compound  space group  system  method  remark  result  experiment
ordered In<sub>0.5</sub>Al<sub>0.5</sub>P  P-4m2, tetragonal  -  HSE06  -  theoretical minimum vertical band gap 2.501 eV  In0.5Al0.5P (alloy, F-43m): smallest direct gap 2.69 eV (film, 5 K)
InBAl<sub>6</sub>N<sub>8</sub>  P3m1, trigonal  -  GW (G0W0 from r2SCAN)  -  theoretical E<sub>g</sub> 2.51 eV  -
RaS<sub>2</sub>  C2/c, monoclinic  ε<sub>biax</sub> = -0.8% in the (001) plane  r2SCAN  -  elastic strain energy 0.627 meV per atom; avg. in-plane stress (+ = tension) -0.399 GPa  -
AgCdAlS<sub>3</sub>  Cm, monoclinic  -  TASK  doubtful  direction-averaged hole mass m<sub>h</sub> (harmonic mean) 1.298 m₀  -
InGa<sub>5</sub>AlAs<sub>7</sub>  R3m, rhombohedral  -  PET-MAD-S 1.6 (machine-learned potential)  -  bulk modulus 62 GPa  -
Ga<sub>2</sub>AlPAs<sub>2</sub>  I-4m2, tetragonal  -  r2SCAN0  -  theoretical minimum vertical band gap 3.098 eV  -
ordered InSe<sub>2.5</sub>S<sub>0.5</sub>  P1, triclinic  [001] axis strained uniaxially by +2%  rVV10  without LO-TO splitting  top zone-centre optical mode 264 cm-1  -
NbW<sub>2</sub>C<sub>2</sub>  R-3m, rhombohedral  -  r2SCAN+SOC  -  average volume per atom 12.0 Å3/atom  -
Sn4GeS4Se6  P3m1  -  PET-OMAD-S+D3(BJ) (machine-learned potential)  doubtful: it relaxed to a cell whose proportions differ from the given one's by over 8%  average volume per atom 21.9 Å3/atom  -
Hf<sub>3</sub>PtS<sub>3</sub>Se<sub>5</sub>  P3m1, trigonal  ε<sub>biax</sub> = +2% in the (0001) plane  rVV10  -  average volume per atom 24.3 Å3/atom  -
ordered In<sub>0.6</sub>Al<sub>0.4</sub>P<sub>0.6</sub>Sb<sub>0.4</sub>  Imm2, orthorhombic  -  MACE-MPA-0 (machine-learned potential)  -  average volume per atom 27.1 Å3/atom  -
Zr<sub>2</sub>AuZn  P4mm, tetragonal  -  WC  -  formation energy from the elements -0.37 eV per atom  -
Al3B2P3N2  R3m  -  r2SCAN+SOC  -  DOS near E<sub>F</sub> (about ±0.2 eV) 0.091 states/eV per atom  -
In<sub>4</sub>BiSb<sub>3</sub>S<sub>4</sub>  P1, triclinic  -  evGW0@r2SCAN  -  theoretical E<sub>g</sub> 1.66 eV  -
Hf<sub>3</sub>PtSe<sub>8</sub>  P-3m1, trigonal  -  HISS  -  theoretical E<sub>g</sub> 1.04 eV  -
In<sub>2</sub>NP  P3m1, trigonal  under 1.5 GPa  r2SCAN  -  average volume per atom 20.0 Å3/atom  -
K<sub>3</sub>H<sub>2</sub>Br  P-3m1, trigonal  -  PBEsol+D3(BJ)-ATM  -  bulk modulus 16 GPa  -
LaEr<sub>2</sub>NC<sub>2</sub>  P-3m1, trigonal  -  r2SCAN  -  DOS near E<sub>F</sub> (about ±0.2 eV) 0.683 states/eV per atom; electron spin polarization in an energy window around E<sub>F</sub> -55.35 %; largest single-site spin moment (m<sub>max</sub>) 3.018 μB  -
Ca4Au  Pm-3m  -  r2SCAN  -  softest optical mode frequency at q = 0 (negative if unstable) 47.64 cm-1  -
Hf<sub>2</sub>PtNiGe<sub>2</sub>  R3m, rhombohedral  -  GW (G0W0 from r2SCAN)  -  theoretical E<sub>g</sub> 1.23 eV  -
ordered Si<sub>0.5</sub>Ge<sub>0.25</sub>Sn<sub>0.25</sub>  P3m1, trigonal  ε<sub>biax</sub> = -1% in the (10-10) plane  AM05  doubtful: the average over energy may be far from the value at the Fermi level itself, and can even change the other way  DOS near E<sub>F</sub> (about ±0.2 eV) 0.116 states/eV per atom  -
rock-salt YP  Fm-3m  -  r2SCAN  -  Poisson's ratio ν<sub>H</sub> in the Hill approximation 0.211; longitudinal acoustic velocity (polycrystalline average) 6.363 km s⁻¹; S-wave velocity of the polycrystalline material 3.851 km s⁻¹; θ<sub>D</sub>^el 446.2 K  -
Lu2WO6  I-42m  -  r2SCAN  -  formation energy from the elements -3.18 eV per atom  -
ordered Sr<sub>0.5</sub>Ca<sub>0.5</sub>TiO<sub>3</sub>  Pmc2<sub>1</sub>, orthorhombic  -  PBEsol  -  formation energy from the elements -3.24 eV per atom  -
Pb<sub>4</sub>SnS<sub>4</sub>Se  R-3m, rhombohedral  ε<sub>biax</sub> = -2% in the (0001) plane  GAM  -  softest optical mode frequency at q = 0 (negative if unstable) -67.53 cm-1  -
Sc2HfO5  C2/c  -  HLE16  doubtful  m<sub>e</sub>* 2.27 m₀  -
ScZrTaO<sub>6</sub>  P4<sub>2</sub>nm, tetragonal  -  SevenNet-l3i5 (machine-learned potential)  -  formation energy from the elements -3.21 eV per atom  -
Sr2Pd  I4/mmm  -  LAK  -  DOS near E<sub>F</sub> (about ±0.2 eV) 0.559 states/eV per atom; average band velocity magnitude at E<sub>F</sub> 4.365 10⁵ m/s  -
HgZnSeTe  P3m1  -  HSE06  -  theoretical E<sub>g</sub> 0.20 eV  -
AgAuIn2  P-3m1  -  HSE06  -  softest optical mode frequency at q = 0 (negative if unstable) 75.61 cm-1  -
Ga<sub>2</sub>AlBP<sub>4</sub>  R3m, rhombohedral  ε<sub>biax</sub> = -2.25% in the (11-20) plane  r2SCAN  without LO-TO splitting  top zone-centre optical mode 755 cm-1  -
CdZn<sub>2</sub>S<sub>3</sub>  P31m, trigonal  -  r2SCAN  -  theoretical E<sub>g</sub> 2.18 eV  -